First-principles data

Crystal & Symmetry & Case & Method & Remark & Result & experiment \\
\hline
tetragonal MgLi$_2$SiS$_4$ & I$\bar{4}$2m & - & GGA-PBEsol & - & D$_{calc}$ 2.048 g/cc; ⟨d$_{NN}$⟩ 2.242 Å; lattice constant a 5.373 Å; Si-site bond length averaged over the 4 nearest neighbours 2.137 Å & - \\
LiSr2AgP2 & P-6m2 & on the lattice of LiBa2AgP2 & r²SCAN & - & B$_0$ 31 GPa & - \\
tetragonal BePb$_4$SSe$_4$ & I4/m & - & r²SCAN & - & D$_{calc}$ 7.495 g/cc; ⟨d$_{NN}$⟩ 2.640 Å; lattice constant a 9.272 Å; unit-cell parameter c 6.112 Å; Be-site bond length averaged over the 6 nearest neighbours 2.646 Å & - \\
cubic CsPbCl$_3$ & - & biaxially strained by -2% in the (001) plane & GGA-PBEsol & - & V/N 34.0 Å3/atom & unstrained CsPbCl3 (Pm-3m): volume 35.22 Å³/atom (diffraction) \\
tetragonal V$_3$Co$_2$Pt & P4/mmm & - & GGA-PBEsol & without LO-TO splitting & highest phonon wavenumber at q = 0 (without LO–TO splitting) 285 cm^-1 & - \\
monoclinic Mg$_3$S$_2$Se & Cm & - & r²SCAN & - & V/N 23.7 Å3/atom & - \\
cubic Mg$_2$FeH$_6$ & Fm$\bar{3}$m & strained +6.75% in shear between [110] and [001] & GW (G0W0 from PBE) & - & computed minimum direct energy gap 2.944 eV & - \\
AgCdAsS4 & I-4 & - & r²SCAN & - & stiffness matrix element C13 29.40 GPa; stiffness matrix element C33 43.28 GPa; stiffness matrix element C44 14.22 GPa; Poisson's ratio (Voigt–Reuss–Hill average) 0.350; polycrystalline P-wave velocity 3.346 km s⁻¹; polycrystalline shear wave velocity 1.608 km s⁻¹ & - \\